Calculations on As2 Ni1 O7 Zn1 in P21/c with r2SCAN+U yield a largest atomic moment of 1.69 μB, a magnetisation of 0.00 T and a lead of parallel spins over the best other order of -2 meV per magnetic atom.
With r2SCAN, we obtain for Ge2 Ni3 Zr1 in C2/m (remark: the magnetic order is undecided) a largest atomic moment of 0.26 μB, a magnetisation of 0.00 T, a size of the spin polarisation at Fermi level of 0.00 % and a lead of parallel spins over the best other order of -3 meV per magnetic atom.
Calculations on Ge1 Mn1 O4 Zn1 in R-3 with HSE06 yield a largest atomic moment of 4.08 μB, a magnetisation of 0.00 T and a lead of parallel spins over the best other order of -39 meV per magnetic atom.
With r2SCAN+U, we obtain for Ca2 Mo1 O6 Ta1 in P21/c a largest atomic moment of 1.70 μB, a magnetisation of 0.00 T and a lead of parallel spins over the best other order of -14 meV per magnetic atom.
With r2SCAN+rVV10, we obtain for Dy3 Nd1 in P63/mmc (remark: 4f moments left out) a largest atomic moment of 0.21 μB, a magnetisation of 0.00 T, a size of the spin polarisation at Fermi level of 0.00 % and a lead of parallel spins over the best other order of -4 meV per magnetic atom.
With r2SCAN, we obtain for FeNi3Be2 in P4/mmm a largest atomic moment of 3.02 μB, a magnetisation of 0.75 T, a size of the spin polarisation at Fermi level of 27 % and a lead of parallel spins over the best other order of 15 meV per magnetic atom.
Calculations on Fe3 Hf2 Ir1 in P63/mmc with r2SCAN yield a largest atomic moment of 2.44 μB, a magnetisation of 0.00 T, a size of the spin polarisation at Fermi level of 0.00 % and a lead of parallel spins over the best other order of -16 meV per magnetic atom.
Calculations on Pd5 Si1 Ti1 in P4/mmm with r2SCAN (remark: the magnetic order is undecided) yield a largest atomic moment of 0.18 μB, a magnetisation of 0.00 T, a size of the spin polarisation at Fermi level of 0.00 % and a lead of parallel spins over the best other order of 0.0 meV per magnetic atom.
With r2SCAN+U, we obtain for Sr23Ni24CrO72 in P1 (remark: the magnetic order is undecided) a largest atomic moment of 2.41 μB and a magnetisation of 0.03 T.
With r2SCAN, we obtain for Na1 O48 Rh8 Sr7 Te8 in C2 (remark: the magnetic order is undecided) a largest atomic moment of 0.58 μB, a magnetisation of 0.10 T and a lead of parallel spins over the best other order of 1 meV per magnetic atom.
With r2SCAN+rVV10, we obtain for Li2FeI4 in Pnma a largest atomic moment of 3.44 μB, a magnetisation of 0.00 T and a lead of parallel spins over the best other order of -18 meV per magnetic atom.
Calculations on In1 N1 Ti3 in Pm-3m with r2SCAN yield a largest atomic moment of 0.39 μB, a magnetisation of 0.00 T, a size of the spin polarisation at Fermi level of 0.00 % and a lead of parallel spins over the best other order of -8.2 meV per magnetic atom.
With r2SCAN+U, we obtain for Li6 Mn2 O7 in P-1 a largest atomic moment of 2.54 μB, a magnetisation of 0.00 T and a lead of parallel spins over the best other order of -14 meV per magnetic atom.
With r2SCAN, we obtain for Ag1 As24 N8 Sn15 Zn16 in P1 (remark: the magnetic order is undecided) a largest atomic moment of 0.17 μB, a magnetisation of 0.00 T and a lead of parallel spins over the best other order of -3 meV per magnetic atom.
With r2SCAN, we obtain for CaLu2Co9 in R-3m a largest atomic moment of 1.99 μB, a magnetisation of 0.91 T, a size of the spin polarisation at Fermi level of 58 % and a lead of parallel spins over the best other order of 95 meV per magnetic atom.
Experiment gives Fe2TeO6 (P42/mnm) an ordered moment of 4.2 μB (tetragonal, for Fe, neutron diffraction). With r2SCAN, we obtain for Fe2TeO6 in P42/mnm a largest atomic moment of 3.90 μB, a magnetisation of 0.00 T and a lead of parallel spins over the best other order of -128 meV per magnetic atom.
Calculations on Ba5 Sb3 in P63/mcm with r2SCAN (remark: the magnetic order is undecided) yield a largest atomic moment of 0.06 μB and a magnetisation of 0.03 T.
Calculations on Y16Mo15O44(AsO4) in P-1 with r2SCAN+U yield a largest atomic moment of 1.68 μB, a magnetisation of 0.04 T and a lead of parallel spins over the best other order of -55 meV per magnetic atom.
Experiment gives CuCr2O4 (I41/amd) an ordered moment of 2.61 μB (for Cr, the total of its ferrimagnetic and antiferromagnetic components, at 2 K, by neutron diffraction, on a powder) and a saturation moment per atom of 0.071 μB (tetragonally distorted normal spinel). Calculations on copper chromite (CuCr2O4) in I41/amd with r2SCAN yield a largest atomic moment of 2.30 μB, a magnetisation of 0.00 T and a lead of parallel spins over the best other order of -2 meV per magnetic atom.
Calculations on Mn8 O48 Te8 Ti1 Y7 in P-1 with r2SCAN+U (remark: the magnetic order is undecided) yield a largest atomic moment of 3.37 μB, a magnetisation of 0.44 T and a lead of parallel spins over the best other order of 0.0 meV per magnetic atom.
With r2SCAN, we obtain for Ni3 Zn1 in Pm-3m a largest atomic moment of 0.55 μB, a magnetisation of 0.39 T, a size of the spin polarisation at Fermi level of 57 % and a lead of parallel spins over the best other order of 50 meV per magnetic atom.
Calculations on Sc5Se4 in I4/m with r2SCAN (remark: the magnetic order is undecided) yield a largest atomic moment of 0.26 μB, a magnetisation of 0.00 T, a size of the spin polarisation at Fermi level of 0.00 % and a lead of parallel spins over the best other order of -2 meV per magnetic atom.
With r2SCAN, we obtain for Co3 Fe1 Ga2 in P4/mmm a largest atomic moment of 3.07 μB, a magnetisation of 0.87 T, a size of the spin polarisation at Fermi level of 14 % and a lead of parallel spins over the best other order of 18 meV per magnetic atom.
Calculations on Fe2 O12 Pb3 Te2 in Cc with r2SCAN+U yield a largest atomic moment of 3.99 μB, a magnetisation of 0.00 T and a lead of parallel spins over the best other order of -41 meV per magnetic atom.
With r2SCAN, we obtain for HfNbO4 in I41md a largest atomic moment of 0.46 μB and a magnetisation of 0.00 T.
With r2SCAN, we obtain for Ca2MgIrO6 in P21/c a largest atomic moment of 1.13 μB, a magnetisation of 0.00 T and a lead of parallel spins over the best other order of -53 meV per magnetic atom.
Calculations on Hf1 N2 Zr3 in P-3m1 with r2SCAN (remark: the magnetic order is undecided) yield a largest atomic moment of 0.06 μB, a magnetisation of 0.09 T and a size of the spin polarisation at Fermi level of 20 %.
With r2SCAN, we obtain for VMn2NiP2 in Pmc21 a largest atomic moment of 3.53 μB, a magnetisation of 0.00 T, a size of the spin polarisation at Fermi level of 0.00 % and a lead of parallel spins over the best other order of -32 meV per magnetic atom.
Calculations on Ca16 O32 Os1 Si7 in Cm with r2SCAN yield a largest atomic moment of 1.37 μB and a magnetisation of 0.06 T.
With r2SCAN+U+rVV10, we obtain for népouite (nickel silicate hydroxide) in P31m (remark: the magnetic order is undecided) a largest atomic moment of 1.71 μB, a magnetisation of 0.40 T and a lead of parallel spins over the best other order of 0.0 meV per magnetic atom.
Calculations on GdBiSe3 in R3m with r2SCAN+rVV10 (remark: the magnetic order is undecided) yield a largest atomic moment of 6.98 μB, a magnetisation of 0.56 T and a lead of parallel spins over the best other order of -2 meV per magnetic atom.
With r2SCAN+U, we obtain for Mo31 O48 Sb1 in R3 a largest atomic moment of 1.73 μB and a magnetisation of 0.04 T.